Calculated properties

When parkerite-type Bi2Pd3Se2 (+1% biaxial strain in the (010) plane) is calculated with DFT (PBEsol), the volume is 21.5 Å³ per atom.
We ran SevenNet-l3i5 (machine-learned potential) on NiPdCoFe [Pmmm, no. 47] (-1.5% uniaxial strain along [010]) and found that its volume is 12.2 Å³ per atom.
In the lab, MgSiO3 (Pbca) shows a volume of 10.42 Å³/atom (diffraction). When MgSiO3 [C2/m] is calculated with DFT (PBE), the volume is 10.4 Å³ per atom.
We ran PET-OMAD-S (machine-learned potential) on WHfN2 [C2/m, no. 12] and found that its volume is 10.8 Å³ per atom.